Simulation summary

HSE gives silver metasilicate (P2<sub>1</sub>2<sub>1</sub>2<sub>1</sub>, #19) a calculated smallest direct gap of 2.044 eV. GGA-PBEsol predicts that AlBGa<sub>4</sub>P<sub>4</sub>Sb<sub>2</sub> (Cm, #8) has a calculated smallest direct gap of 0.882 eV. HSE gives C<sub>4</sub>MgN<sub>8</sub>Sn<sub>3</sub> (R-3m, #166) (in the unit cell of MgZn<sub>3</sub>C<sub>4</sub>N<sub>8</sub>) (remark: doubtful) a calculated smallest direct gap of 1.126 eV. rVV10 predicts that C<sub>4</sub>N<sub>4</sub>O<sub>4</sub>Si (P2<sub>1</sub>/c, #14) has a calculated smallest direct gap of 5.498 eV. TASK gives C<sub>2</sub>H<sub>6</sub>Br<sub>2</sub>SSe (P2<sub>1</sub>/c, #14) (under an applied pressure of 1.5 GPa) a calculated smallest direct gap of 2.945 eV. GW (G₀W₀@PBE) predicts that sulphur (P3<sub>2</sub>21, #154) (under an applied pressure of 1.5 GPa) has a calculated smallest direct gap of 3.335 eV. HSE gives Zn2SnSiO6 (R3) a calculated smallest direct gap of 4.094 eV, a shear modulus (Hill average) of 112.2 GPa, a Young's modulus (Hill average) of 289.8 GPa, an elastic constant C11 of 427.7 GPa, an elastic constant C12 of 179.0 GPa and an elastic constant C13 of 140.5 GPa. TPSSh predicts that ilmenite-type calcium tin oxide has a calculated smallest direct gap of 4.555 eV. HSE12 predicts that N<sub>2</sub>PbSi (I-42d, #122) has a calculated smallest direct gap of 1.795 eV. PBE0-1/3 predicts that cadmium pyroarsenate (P-1, #2) has a calculated smallest direct gap of 5.511 eV and a median energy of the optical transitions of 13.01 eV. B1WC predicts that Cs2Hg2Te3 (C2/m) has a calculated smallest direct gap of 1.023 eV. DD-r2SCANH gives C4H8I4Sn (P-421c) a calculated smallest direct gap of 5.594 eV. DFT-LDA gives O<sub>8</sub>TiZr<sub>3</sub> (P-43m, #215) a calculated smallest direct gap of 3.392 eV. HSE gives Pb5CdSe3Te3 (P3m1) (on the lattice of Pb5ZnSe3Te3) a calculated smallest direct gap of 1.046 eV. OFR2 predicts that MoS<sub>6</sub>Sr<sub>3</sub> (C2/m, #12) (remark: doubtful: the gap is so narrow that the bands may be crossed or inverted) has a calculated smallest direct gap of 0.176 eV. non-SCC DFTB+LJ (tight binding) gives C<sub>10</sub>H<sub>12</sub>N<sub>2</sub> (Cc, #9) (under an applied pressure of 1 GPa) a calculated smallest direct gap of 3.801 eV. GGA-PBEsol gives wurtzite zinc telluride (P6<sub>3</sub>mc, #186) (biaxially strained by -2.4% in the (10-10) plane) a calculated smallest direct gap of 1.247 eV. Experiment gives ZnTe (P63mc) a band gap of 2.3 eV (nanostructure, micro-photoluminescence of single nanowires at room temperature). GW (G₀W₀@r2SCAN) gives MnNa<sub>2</sub>Se<sub>4</sub>Si (P-4, #81) (biaxially strained by +1% in the (100) plane, cell otherwise fixed) a calculated smallest direct gap of 3.158 eV. HSE gives Ga<sub>2</sub>SeSi (I-42d, #122) ([100], [001] shear strain component = +3%) a calculated smallest direct gap of 1.809 eV, a median energy of the optical transitions of 4.593 eV, an energy relative to the unstrained cell of 3.243 meV/atom and a shear stress of 1.420 GPa. PBE0 predicts that Mg<sub>2</sub>Se<sub>3</sub>TeZn<sub>2</sub> (C2, #5) has a calculated smallest direct gap of 3.409 eV. ωB97X predicts that BiS<sub>3</sub>Sb (C2/m, #12) has a calculated smallest direct gap of 5.977 eV. rVV10 predicts that C<sub>6</sub>H<sub>6</sub>IP (P2<sub>1</sub>/m, #11) ([010] axis strained uniaxially by -0.8%) has a calculated smallest direct gap of 2.685 eV. GW (G₀W₀@HSE06) predicts that Pb<sub>3</sub>SSe<sub>3</sub>Zn (Amm2, #38) has a calculated smallest direct gap of 1.106 eV. OFR2 gives MgSn2Se2Te (Fmm2) a calculated smallest direct gap of 0.380 eV. HSE gives silicon dioxide (I4/m, #87) a calculated smallest direct gap of 8.492 eV. Experimentally, SiO2 (P42/mnm) has an optical gap of 8.75 eV (single crystal, 290 K, optical absorption threshold). GLLB-SC predicts that BiCs<sub>2</sub>I<sub>6</sub>In (Fm-3m, #225) has a calculated smallest direct gap of 1.090 eV. GLLB-SC gives monoclinic gallium sesquisulfide (biaxially strained by +2.4% in the (001) plane) a calculated smallest direct gap of 3.375 eV. Measurements on unstrained Ga2S3 (α, monoclinic, Cc) find an optical gap of 3.44 eV. rVV10 predicts that C<sub>6</sub>H<sub>10</sub>N<sub>22</sub>O<sub>4</sub> (P-1, #2) has a calculated smallest direct gap of 2.642 eV. AK13 gives H<sub>6</sub>IrRb<sub>3</sub> (Fm-3m, #225) (under an applied pressure of 3 GPa) a calculated smallest direct gap of 4.745 eV. AM05 gives Hf<sub>3</sub>N<sub>8</sub>Si<sub>3</sub> (C2, #5) (biaxially strained by -0.5% in the (001) plane) a calculated smallest direct gap of 1.723 eV. MN12-SX gives Al<sub>2</sub>Cl<sub>2</sub>SSe (Pm, #6) ([010] axis strained uniaxially by +1.2%) a calculated smallest direct gap of 4.821 eV and a median energy of the optical transitions of 8.881 eV. DD-r2SCANH predicts that C12H14N4O6Cd (P-1) has a calculated smallest direct gap of 6.006 eV.